Calculated properties

Within DFT (r2SCAN), Hf3Zr3PtSb2 (P-62m) (-1% biaxial strain in the (0001) plane) is found to have a volume of 21.4 Å³ per atom.
Within PET-MAD-S 1.6+D3(BJ) (machine-learned potential), SO2 (Aea2) (at 1.5 GPa) is found to have a volume of 15.9 Å³ per atom. Experimentally, SO2 (Aea2) at ambient pressure has a volume of 18.45 Å³/atom (143 K, diffraction).
Within PET-OMAD-S (machine-learned potential), HfZr2Pt4Bi4 (I-42m) is found to have a volume of 24.2 Å³ per atom.
Within DFT (r2SCAN), NbVO4 (Pmn21) is found to have a volume of 12.2 Å³ per atom.
Within DFT (PBEsol), Tl2GeBr3Cl2I (Cm) is found to have a volume of 29.4 Å³ per atom.
Within hybrid DFT (HSE06), Ni5PbGe (P4/mmm) is found to have a volume of 13.1 Å³ per atom.
AlB4NP4 (R3m) was studied in DFT (r2SCAN), where its volume equals 12.0 Å³ per atom.
Within DFT (r2SCAN), SnGeSi4N8 (Pm) is found to have a volume of 11.6 Å³ per atom.